DFT results

GdAlO3 (Pm-3m) by r2SCAN shifted to the HSE06 gap -> n(0) 2.04, high-frequency dielectric constant ε∞ 4.18, real refractive index (589 nm) 2.08, Abbe coefficient 38, direct absorption edge (α = 1 μm⁻¹) 4.59 eV, calculated absorption edge offset above Eg 0.07 eV
Er1 K1 Te4 (P4/nbm) by r2SCAN+rVV10 shifted to the HSE06 gap -> n(0) 3.10, high-frequency dielectric constant ε∞ 9.63, real refractive index (589 nm) 4.38, long-wavelength Δn 0.981, 589 nm birefringence 2.464, direct absorption edge (α = 1 μm⁻¹) 1.87 eV
At3 Fr2 Rb1 (P3̄m1) by r2SCAN+rVV10 shifted to the HSE06 gap -> n(0) 1.79, high-frequency dielectric constant ε∞ 3.21, real refractive index (589 nm) 1.85, long-wavelength Δn 0.005, 589 nm birefringence 0.006, Abbe coefficient 20
C12H36AlCl3O6S6 (R-3) by r2SCAN+rVV10 shifted to the HSE06 gap -> n(0) 1.65, high-frequency dielectric constant ε∞ 2.71, real refractive index (589 nm) 1.67, long-wavelength Δn 0.014, 589 nm birefringence 0.015, Abbe coefficient 50
Fr2HgSe (Fm-3m) by r2SCAN+rVV10 shifted to the HSE06 gap -> n(0) 2.45, high-frequency dielectric constant ε∞ 5.99, real refractive index (589 nm) 2.89, direct absorption edge (α = 1 μm⁻¹) 2.49 eV, calculated absorption edge offset above Eg 0.22 eV, direct absorption edge (α = 10 μm⁻¹) 2.53 eV
Ba2LuNpO6 (Fm-3m) by r2SCAN shifted to the HSE06 gap -> n(0) 1.99, high-frequency dielectric constant ε∞ 3.98, real refractive index (589 nm) 2.03, Abbe coefficient 34, direct absorption edge (α = 1 μm⁻¹) 3.50 eV, calculated absorption edge offset above Eg 0.48 eV
Ca2 N3 Nb1 (C2/c) by r2SCAN shifted to the HSE06 gap -> n(0) 2.44, high-frequency dielectric constant ε∞ 5.98, real refractive index (589 nm) 2.64, long-wavelength Δn 0.209, 589 nm birefringence 0.336, direct absorption edge (α = 1 μm⁻¹) 2.58 eV
F2 Na1 O2 Ru1 (P2₁/c) by r2SCAN shifted to the HSE06 gap -> n(0) 2.65, high-frequency dielectric constant ε∞ 7.05, real refractive index (589 nm) 4.04, long-wavelength Δn 1.028, 589 nm birefringence 2.918, direct absorption edge (α = 1 μm⁻¹) 1.92 eV
Ba1 Ca1 O6 Sb1 Y1 (F4̄3m) by r2SCAN shifted to the HSE06 gap -> n(0) 1.90, high-frequency dielectric constant ε∞ 3.63, real refractive index (589 nm) 1.94, Abbe coefficient 42, direct absorption edge (α = 1 μm⁻¹) 6.00 eV, calculated absorption edge offset above Eg 0.71 eV
C4H12F6N10Si (P-1) by r2SCAN+rVV10 shifted to the HSE06 gap -> n(0) 1.60, high-frequency dielectric constant ε∞ 2.56, real refractive index (589 nm) 1.62, long-wavelength Δn 0.279, 589 nm birefringence 0.298, Abbe coefficient 44
Cl6 Ga1 Tl2 Y1 (R3̄) by r2SCAN+rVV10 shifted to the HSE06 gap -> n(0) 1.95, high-frequency dielectric constant ε∞ 3.80, real refractive index (589 nm) 2.01, long-wavelength Δn 0.043, 589 nm birefringence 0.045, Abbe coefficient 22
Y2NpN4 (Pbam) by r2SCAN shifted to the HSE06 gap -> n(0) 2.69, high-frequency dielectric constant ε∞ 7.26, real refractive index (589 nm) 2.85, long-wavelength Δn 0.069, 589 nm birefringence 0.061, direct absorption edge (α = 1 μm⁻¹) 2.89 eV
ordered Mg₂Sn₀.₅Si₀.₅ (P4/mmm) by r2SCAN shifted to the HSE06 gap + SOC -> n(0) 3.78, high-frequency dielectric constant ε∞ 14.3, real refractive index (589 nm) 5.19, long-wavelength Δn 0.068, 589 nm birefringence 0.150, direct absorption edge (α = 1 μm⁻¹) 1.80 eV
H1 Li1 (Fm3̄m) by r2SCAN shifted to the HSE06 gap -> n(0) 1.92, high-frequency dielectric constant ε∞ 3.67, real refractive index (589 nm) 2.00, Abbe coefficient 15, direct absorption edge (α = 1 μm⁻¹) 3.97 eV, calculated absorption edge offset above Eg 0.00 eV; vs expt.: refractive index = 1.9 (prism indices at 436-589 nm extrapolated to infinite wavelength), electronic permittivity = 3.6 (low temperature)
Na₆Zn(SO₄)₄·2H₂O (P1̄) by r2SCAN shifted to the HSE06 gap -> n(0) 1.54, high-frequency dielectric constant ε∞ 2.37, real refractive index (589 nm) 1.55, long-wavelength Δn 0.023, 589 nm birefringence 0.024, Abbe coefficient 84
O3 Pd1 Ra1 (P6₃/mmc) by r2SCAN shifted to the HSE06 gap -> n(0) 2.31, high-frequency dielectric constant ε∞ 5.36, real refractive index (589 nm) 2.43, long-wavelength Δn 0.268, 589 nm birefringence 0.303, Abbe coefficient 15